Calculated properties

crystal; symmetry; case; measured; method; V/N [Å³/atom]
WHf2TiS5Se3; Pm; -; -; r2SCAN+D3(BJ); 21.4
orthorhombic AsCd; Pbca; -; -; PET-OMAD-S (machine-learned potential); 23.3
tetragonal Hg₃SeTe₃Zn; P4/mmm; -; -; PBEsol; 25.2
Na3LiCl3I; R3m; -1% biaxial strain in the (0001) plane; -; PBEsol; 22.8
Ge4SSe2Te; Pm; -; -; rev-vdW-DF2; 24.1
hcp zinc; -; -; volume 15.21 Å³/atom (diffraction); LDA; 13.4
orthorhombic LaN₄Y₃; Cmmm; (001) biaxial strain, ε = +2%; -; PBEsol; 15.7
MnP-type nickel monosilicide; Pnma; -; volume 12.15 Å³/atom (diffraction); PBEsol; 11.8
cubic MgO₂ (magnesium peroxide); Pa-3; (110) biaxial strain, ε = +0.5%; -; LDA; 9.1
monoclinic In₆Se₇; P2₁/m; -; In6Se7 (P21): volume 25.55 Å³/atom (diffraction); PET-OMat-S (machine-learned potential); 27.2
rhombohedral CaHfO₆Sc₂; R32; -; -; PBE; 12.6
CuAu-ordered InGaP2; P-4m2; -; -; PBEsol; 22.7